First-principles data

PtPdZn in I4mm / DFT-HSE06 / volume: 14.4 Å³ per atom
chalcopyrite cadmium germanium phosphide in I-42d, ε_biax = -1% in the (110) plane / DFT-r2SCAN (remark: without LO-TO splitting) / top optical phonon: 390 cm⁻¹
Nb2WMo9 in Immm / r²SCAN+SOC / density of states within about 0.4 eV of the Fermi level: 0.523 states/eV per atom
cubic Ni7Cu in Fm-3m / DFT-PBEsol (remark: doubtful) / density of states within about 0.2 eV of the Fermi level: 1.390 states/eV per atom
monoclinic PtInF6 in C2/m / rVV10 (remark: doubtful: the average over energy may be far from the value at the Fermi level itself, and can even change the other way) / density of states within about 0.2 eV of the Fermi level: 0.592 states/eV per atom
Pb4ZnCuO6 in C2/m / DFT-r2SCAN / volume: 15.6 Å³ per atom
trigonal Cs4Sn3PbSb4 in P3m1, (10-10) biaxial strain, ε∥ = -2.4%, ε⊥ = 0 / DFT-r2SCAN / calculated band gap: 0.45 eV
orthorhombic ErCoZn in Imma / PET-OMat-S (machine-learned potential) / lowest optical phonon at the zone centre (negative if imaginary): 50.51 cm⁻¹
alpha-Bi2SeO5 in Aem2, ε_biax = +1.6% in the (100) plane / HSE06+D3(BJ) / calculated band gap: 4.00 eV
rhombohedral CaPdAuZn in R3m / vdW-DF / density of states within about 0.2 eV of the Fermi level: 0.355 states/eV per atom / mean Fermi velocity: 8.052 10⁵ m/s
orthorhombic CsRb2KF4 in Imm2, with the lattice vectors of CsRb2AgF4 / PBE0 / calculated band gap: 7.53 eV
rhombohedral AcGaF6 in R-3m / r²SCAN+SOC / volume: 12.8 Å³ per atom
monoclinic Gd2La2O3N in Pm / DFT-r2SCAN / energy of formation: -2.75 eV per atom
MgGa2Se4 in R-3m / r²SCAN+D3(BJ) / hole mass (harmonic mean over directions): 0.700 m_e
tetragonal BaCu2O2 in I41/amd / DFT-r2SCAN (remark: without LO-TO splitting) / top optical phonon: 614 cm⁻¹
monoclinic Cu3In2AlO6 in C2/m / DFT-r2SCAN (remark: doubtful) / hole mass (harmonic mean over directions): 6.546 m_e
tetragonal TaV2 in I4/mmm / DFT (LDA) / volume: 14.2 Å³ per atom [observed: TaV2 (Fd-3m): volume 15.29 Å³/atom (diffraction)]
cubic strontium peroxide in Pa-3 / HSE06+BSE / binding energy of the lowest direct exciton: 2.634 eV / energy of the lowest bright exciton: 2.468 eV
wurtz-stannite Ag2CdSiS4, [010], [100] shear strain component = +1.2% / PET-OMAD-S (machine-learned potential) / lowest optical phonon at the zone centre (negative if imaginary): 35.45 cm⁻¹
YScAu2Ge2 in P3m1 / DFT (LDA) / energy of formation: -0.90 eV per atom
hexagonal Nb2PtAl3 in P63/mmc / DFT (LDA) / volume: 15.1 Å³ per atom
NbWSSe3 in P3m1, -1.6% biaxial strain in the (0001) plane / r²SCAN+D3(BJ) / volume: 20.1 Å³ per atom
tetragonal LaPdZnGe2 in I-4m2, (110) biaxial strain, ε∥ = +2%, ε⊥ = 0 / DFT-HSE06 (remark: without LO-TO splitting) / top optical phonon: 211 cm⁻¹
trigonal Sc3AsS2 in P-3m1 / BEEF-vdW / density of states within about 0.2 eV of the Fermi level: 0.493 states/eV per atom
cubic Ba2Sb in Fm-3m / DFT-PBEsol / volume: 44.6 Å³ per atom
monoclinic NaMgCuSe2 in P2/c / DFT-PBEsol / volume: 22.9 Å³ per atom
orthorhombic Hf2TaMo3 in Cmm2 / DFT-PBEsol (remark: without LO-TO splitting) / top optical phonon: 231 cm⁻¹
monoclinic Sb4Se4I3Cl in Cm / rVV10 / mean electron mass: 0.25 electron masses
elpasolite Cs2KAlF6 in Fm-3m / PBE0 / calculated band gap: 9.74 eV
rhombohedral zinc silicon arsenide in R3m, ε_biax = -1% in the (11-20) plane / PET-MAD-S 1.6 (machine-learned potential) / lowest optical phonon at the zone centre (negative if imaginary): 63.66 cm⁻¹
rhombohedral Al7P2As3Sb2 in R3m / r²SCAN0 / calculated smallest direct gap: 2.228 eV
ScPt2Zn3 in P6/mmm / PET-MAD-S 1.6 (machine-learned potential) / volume: 16.2 Å³ per atom